- ordered Ga0.5Al0.5N, film, in (11-20) orientation,, thickness ≈ 8 Å: HSE06@PBE calculated electronic band gap 3.28 eV
- MgZn2O3 in Cmc21: DFT-PBEsol calculated electronic band gap 1.58 eV [experiment: MgZn2O3 (alloy, P63mc): band gap = 3.99 eV (film, optical transmission)]
- Pt3Pd3Si2Ge in P-6: DFT-PBE calculated electronic band gap 0.00 eV
- Zn, film, in (0001) orientation,, ca. 7 Å thick, outermost zinc exchanged for silver: MS2 calculated electronic band gap 0.00 eV
- CdSnO3 in C2/m, (001) surface, 7.2 Å film: DFT-PBE calculated electronic band gap 1.26 eV [experiment: bulk CdSnO3 (perovskite): band gap = 3.0 eV]
- Si3C5 in P3m1: GFN1-xTB (tight binding) calculated electronic band gap 1.09 eV
- Ga13C2, film, in (0001) orientation,, ca. 12 Å thick, outermost gallium exchanged for aluminum: DFT-PBEsol (remark: doubtful: the gap is so narrow that the bands may be crossed or inverted) calculated electronic band gap 0.12 eV
- ordered Hf0.5Ti0.5N in P-6m2: RPBE calculated electronic band gap 0.00 eV
- MgCuO2 in Amm2: HSEsol calculated electronic band gap 0.00 eV
- TiGe2O6 in C2, (001) surface, 17.6 Å film: DFT-HSE06 calculated electronic band gap 5.69 eV
- wurtzite ZnO(10-10) surface, 11.2-Å-thick slab: RPBE+D3 calculated electronic band gap 0.97 eV [experiment: bulk ZnO (hexagonal, P63mc): band gap = 3.3 eV]
- TaPb2SiGe4 in P-42m: DFT-r2SCAN calculated electronic band gap 0.00 eV